Simulation summary

- Na3Li29Cu10Al22 intermetallic (I-43m, no. 217): r²SCAN atomic volume 15 Å³/atom
- CoNi3H8 (Pm-3m): r²SCAN atomic volume 5 Å³/atom
- Hf5Mo9N5 (P4/mmm): r²SCAN atomic volume 14 Å³/atom
- YAgS2 (yttrium silver sulfide) (P3m1, no. 156): r²SCAN atomic volume 23 Å³/atom
- LuScAl2O6 (lutetium scandium aluminum oxide) (Pmn21, no. 31): r²SCAN atomic volume 10 Å³/atom
- InTa2Nb6S24 (indium tantalum niobium sulfide) (C2/m, no. 12): vdW-DF-cx atomic volume 18 Å³/atom
- beta-FeB (Pnma): r²SCAN atomic volume 8 Å³/atom [observed: volume = 8.23 Å³/atom (300 K, diffraction)]
- NaLa3O4 (sodium lanthanum oxide) (Pm-3m, no. 221): r²SCAN atomic volume 16 Å³/atom
- ordered Zr0.5Ti0.5 (Amm2, no. 38): r²SCAN atomic volume 20 Å³/atom
- BaIn2O3 (barium indium oxide) (P6322, no. 182): r²SCAN atomic volume 20 Å³/atom
- PbGe2I6 (R-3, no. 148): r²SCAN+rVV10 atomic volume 38 Å³/atom
- NaMgSb (sodium magnesium antimonide) (P4/nmm, no. 129): r²SCAN+rVV10 atomic volume 27 Å³/atom [observed: volume = 27.57 Å³/atom (diffraction)]
- ScPtP (scandium platinum phosphide) (F-43m, no. 216): r²SCAN+rVV10 atomic volume 18 Å³/atom
- MgSb2Se2S2 (R-3m, no. 166): r²SCAN+rVV10 atomic volume 24 Å³/atom
- Cr2NbN3 (chromium niobium nitride) (P63/mmc, no. 194): r²SCAN atomic volume 10 Å³/atom
- ScIr3B (scandium iridium boride) (Pbam, no. 55): r²SCAN atomic volume 14 Å³/atom [observed: ScIr3B (Pm-3m): volume = 12.79 Å³/atom (diffraction)]
- Na3Au2 intermetallic (P42/mnm, no. 136): r²SCAN atomic volume 23 Å³/atom
- MgVSiO4 (Imma): r²SCANh atomic volume 10 Å³/atom
- Ag4SbPS6 (Cm): r²SCAN atomic volume 22 Å³/atom
- LaSeS (Pnma, no. 62): r²SCAN atomic volume 25 Å³/atom
- Hg5S4O14 (C2, no. 5): rev-vdW-DF2 atomic volume 16 Å³/atom
- CaGeBi (Cmcm, no. 63): rev-vdW-DF2 atomic volume 27 Å³/atom
- CrRuB8 (chromium ruthenium boride) (Fdd2, no. 43): r²SCAN atomic volume 8 Å³/atom
- K2Al4GeSiAs2 (P3m1, no. 156): r²SCAN+rVV10 atomic volume 24 Å³/atom
- KYMg2S4 (potassium yttrium magnesium sulfide) (P-3m1, no. 164): r²SCAN atomic volume 24 Å³/atom
- Pt6SbAsTe2 (P21/m): r²SCAN+D4 atomic volume 20 Å³/atom
- GaGeNbO6 (P-421m): HSE06 atomic volume 10 Å³/atom
- Ba8Pt3Cu intermetallic (R-3m, no. 166): optB86b-vdW atomic volume 44 Å³/atom
- LiMoO3 (lithium molybdenum oxide) (R3c, no. 161): r²SCAN+rVV10 atomic volume 10 Å³/atom
- CaDy14SnS24 (calcium dysprosium tin sulfide) (R3, no. 146): r²SCAN atomic volume 25 Å³/atom
- Pt2Ag4Zn intermetallic (I4/mmm, no. 139): r²SCAN atomic volume 16 Å³/atom
- PdGaO2 (R-3m): r²SCAN atomic volume 11 Å³/atom